First-principles data

formula	symmetry	system	experimental value	functional	remark	mean atomic volume [A^3/atom]
WTiCN	R3m	under 7.5 GPa	-	DFT-PBEsol	-	10
MgZn₂O₃ (magnesium zinc oxide)	I4/mmm	under 4.5 GPa	-	BLYP+D3(BJ)	-	9
Na3BrF2	P-3m1	-	-	B1WC	-	17
ZrSnTe4	P2/m	-	-	rVV10	-	33
Ga2TeS	P63mc	at 3 GPa	-	DFT (LDA)	-	23
In₂Al₄N₃As₃	P3m1	-	-	DFT (LDA)	-	17
GaAl3As3P	R3m	-	-	DFT (r2SCAN)	-	22
In₃Ga₂AlP₂As₄	P1	-	-	SCAN+rVV10	-	24
AuPd₄In intermetallic	P3m1	-	-	DFT-PBEsol	-	16
Rb₄HClBr₂	P2/m	[001] axis strained uniaxially by -1%	-	DFT (r2SCAN)	-	37
rock-salt SnSe	Fm-3m	-1.5% uniaxial strain along [111]	unstrained SnSe (Fm-3m): volume 27.27 Å³/atom (diffraction)	optPBE-vdW	-	28
In₂Al₅P₃As₄	R3m	-	-	LC-ωPBE	-	22
Nb₅Ni intermetallic	Cmmm	-	Nb5Ni (Fd-3m): volume 16.44 Å³/atom (diffraction)	DFT (r2SCAN)	-	17
wurtzite AlP	-	-	-	DFT (LDA)	-	20
ScAl₄N₅ (scandium aluminum nitride)	I4̄m2	-	-	MACE-MPA-0 (machine-learned potential)	-	11
Pb₄SiGe₅	Cm	-	-	BEEF-vdW	-	31
BaMnSnSb (barium manganese tin antimonide)	Cmcm	-	-	MACE-MPA-0 (machine-learned potential)	-	29
pyrochlore-type In₂Si₂O₇	-	-	In2Si2O7 (C2/m): volume 11.89 Å³/atom (300 K, diffraction)	DFT-PBEsol	-	10
NbAuAl intermetallic	P6̄m2	-	-	hybrid DFT (HSE06)	-	17
NaYPoTe	R3̄m	-	-	DFT-PBEsol	-	32
CuPdSn8	C222	-	-	SevenNet-l3i5 (machine-learned potential)	-	25
Ba₂SrCaAu intermetallic	P4/mmm	-	-	PET-OMat-S (machine-learned potential)	-	50
Cr2Tl	I4/mmm	-	-	DFT (r2SCAN)	-	15
Zr₂SnS₆ (zirconium tin sulfide)	P3̄m1	-	-	rVV10	-	23
InSb-I	-	[110] axis strained uniaxially by +2%	unstrained InSb (F-43m): volume 33.98 Å³/atom (diffraction)	hybrid DFT (HSE06)	doubtful: the k-mesh, or the interpolation on it, may be too coarse	35
ScRhZn₂Cd₂ intermetallic	Imm2	-	-	PET-OMAD-S (machine-learned potential)	-	16
Cd₃ZnS₂Te₂	R3m	-	-	BEEF-vdW	-	30
BaCu₂P₄ (barium copper phosphide)	I4/mmm	-	-	BEEF-vdW	-	20
LaSeCl	Pnma	-	-	optB88-vdW	-	26
In4Ga2As3Sb3	P3m1	-	-	DFT-PBEsol	-	29
Ti₃HfZn₄ intermetallic	P4/mmm	-	-	r2SCAN+SOC	-	16
ZrTi₃S₈ (zirconium titanium sulfide)	R3̄m	under 1.5 GPa	-	DFT-PBEsol	-	19